First-principles data

With PBE, we obtain for monoclinic HfTi2O6 [C2, no. 5] ([010]–[100] shear strain: +3%) a computed Eg (direct) of 3.914 eV.
With PBE+D3, we obtain for cubic BaBrI [F-43m, no. 216] a computed Eg (direct) of 4.130 eV. In the lab, BaBrI (Pnma) shows an optical gap of 5.3 eV (78 K).
Calculations on monoclinic WMoS2Se2 [Cm, no. 8] with PBE+rVV10L yield a computed Eg (direct) of 1.056 eV. In the lab, WMoS2Se2 (alloy, P63/mmc) shows an optical gap of 1.74 eV (nanostructure, UV-Vis absorbance).
Calculations on Cs2HfS3 [P21/m] (-2.25% uniaxial strain along [001], other dimensions held) with HSE06@PBE yield a computed Eg (direct) of 2.508 eV.
With LDA, we obtain for Zn2GeO4 [Fd-3m] (on the lattice of Zn2SnO4) a computed Eg (direct) of 0.581 eV. As measured, unstrained Zn2GeO4 (R-3) has a band gap of 4.4 eV (powder, diffuse reflectance).
Calculations on CuAu-ordered AlInAs2 [P-4m2] (-1.2% biaxial strain in the (001) plane) with HSE06@PBE yield a computed Eg (direct) of 1.430 eV.
Calculations on orthorhombic GeSi2O6 [C222, no. 21] with AM05 yield a computed Eg (direct) of 4.395 eV.
Calculations on rhombohedral ordered In0.75Al0.25N [R3m, no. 160] with PBEsol (remark: doubtful: the gap is so narrow that the bands may be crossed or inverted) yield a computed Eg (direct) of 0.088 eV.
Calculations on trigonal GeSSe [P3m1, no. 156] (lattice fixed to that of SnSSe) with r2SCAN yield a computed Eg (direct) of 0.342 eV.
With PBE+D3(BJ), we obtain for WMoS4 [P-6m2] (+4.5% biaxial strain in the (0001) plane, other dimensions held) a computed Eg (direct) of 1.107 eV. Experiment gives unstrained WMoS4 (alloy, P63/mmc) a smallest direct gap of 1.85 eV (photoluminescence).
With PBE, we obtain for orthorhombic La3NbO7 [Cmcm, no. 63] a computed Eg (direct) of 3.102 eV.
Calculations on rhombohedral ordered RuGe0.75Si0.25 [R3, no. 146] (-2% equibiaxial strain in (0001)) with PBEsol (remark: doubtful: the gap is so narrow that the bands may be crossed or inverted) yield a computed Eg (direct) of 0.222 eV.
With HSE06, we obtain for quartz-type GeO2 a computed Eg (direct) of 5.162 eV. In the lab, GeO2 (P3221) shows a band gap of 6.6 eV (hexagonal, quartz type).
Calculations on tetragonal KAgTe [P4/nmm, no. 129] ([100] axis strained uniaxially by +0.5%) with PBE yield a computed Eg (direct) of 0.827 eV.
Calculations on tetragonal PbHfO2S [P4/mmm, no. 123] (at 6 GPa) with LDA yield a computed Eg (direct) of 1.319 eV.
Calculations on monoclinic Cu2CdSnO4 [C2/m, no. 12] (+1% equibiaxial strain in (001)) with HSE03 yield a computed Eg (direct) of 1.505 eV.